Calculated properties

1. inverse perovskite Sr3GeO (space group Pnma, #62), (001) plane strained biaxially by +1.5%, remaining dimensions unchanged: CHGNet 0.3.0+D3(BJ) (machine-learned potential) elastic strain energy 3.757 meV per atom, average of the two in-plane principal stresses (tension taken as positive) 1.540 GPa
2. AgMn4C2As (space group P-6m2, #187): r²SCAN volumetric mass density 7.459 g/cm³, average nearest-neighbor distance 2.171 Å, unit-cell edge length a 2.977 Å, lattice parameter c 12.38 Å, average Ag-site bond length (12 nearest neighbors) 2.909 Å
3. Co2Fe2Si (space group R-3m, #166): PBEsol V/N 10.6 Å3/atom
4. Zn4SSe2Te (space group I-42m, #121): PET-MAD-S 1.6 (machine-learned potential) G_H 29.16 GPa, modulus of elasticity (Hill average) 75.13 GPa, C11 83.88 GPa, C12 46.44 GPa, C13 46.89 GPa, C33 83.95 GPa
5. Sc3CoPt2 (space group P4/mmm), -1.5% biaxial strain in the (001) plane: LDA (remark: doubtful) electron spin polarization in an energy window around E_F -0.12 %, largest local spin magnetic moment μ_spin 0.179 Bohr magnetons
6. Mn6GaGe (space group P4/mmm), -2% biaxial strain in the (100) plane: HSE06 magnetization M 0.99 μB/atom
7. C4OS5 (space group Pc), at 4 GPa: rVV10 V/N 15.3 Å3/atom [experiment: C4OS5 (Pc) at ambient pressure: volume 18.66 Å³/atom (294 K, diffraction)]
8. PbSnBeMgP4 (space group Ama2, #40): SG4 calculated band-gap energy 0.00 eV
9. Ag2GeS3 (space group Cc, #9), +1.5% biaxial strain parallel to (001): HSE06 calculated band-gap energy 1.40 eV [experiment: unstrained Ag2GeS3 (Cmc21): band gap 1.98 eV (optical absorption edge)]
10. NiFeAs (space group P-62m, #189): SevenNet-0 (machine-learned potential) E_f -0.16 eV/atom
11. TlCsF2 (space group Amm2, #38): r²SCAN electron effective mass 0.51 m₀
12. Al4SrBaS8 (space group C222, #21), -1% biaxial strain parallel to (100): TPSSh calculated min. direct gap 4.786 eV
13. HfGeSi4N8 (space group Pm, #6): MACE-MPA-0 (machine-learned potential) V/N 11.9 Å3/atom
14. Fe2Sb3 (space group R-3c, #167): r2SCAN+rVV10 calculated band-gap energy 0.00 eV
15. Pt2HfS6 (space group C2/m, #12): r2SCAN+D3(BJ) V/N 20.7 Å3/atom
16. Ti4IrRh3As4 (space group P-43m): PET-OMAD-S+D3(BJ) (machine-learned potential) bulk elastic modulus 172 GPa
17. TlMoF6 (space group R-3, #148): LDA magnetization M 0.12 μB/atom
18. scandium digermanide (space group Cmcm, #63), -0.8% biaxial strain parallel to (001): HISS DOS near E_F (about ±0.2 eV) 0.289 states/eV per atom, elastic strain energy 1.253 meV per atom, average of the two in-plane principal stresses (tension taken as positive) -1.368 GPa
19. BaSrAgBi (space group F-43m), +1% biaxial strain in the (111) plane: PET-OMAD-S (machine-learned potential) V/N 33.9 Å3/atom
20. In3O (space group R-3c): PBEsol V/N 20.0 Å3/atom
21. Al3MnNi2Y3 (space group P-62m, #189), -2.25% biaxial strain parallel to (0001): PBEsol calculated band-gap energy 0.00 eV
22. Al2In3BSb6 (space group P3m1, #156): r²SCAN V/N 30.5 Å3/atom
23. aluminum diboride (space group P6/mmm, #191): WC DOS near E_F (about ±0.2 eV) 0.124 states/eV per atom
24. Ca2AuO2I (space group R-3m): PBEsol C13 32.35 GPa, C33 106.2 GPa, C44 16.33 GPa, Hill-averaged Poisson ratio 0.325, speed of sound (longitudinal, polycrystalline) 3.929 km s⁻¹, isotropic aggregate V_S 2.000 km s⁻¹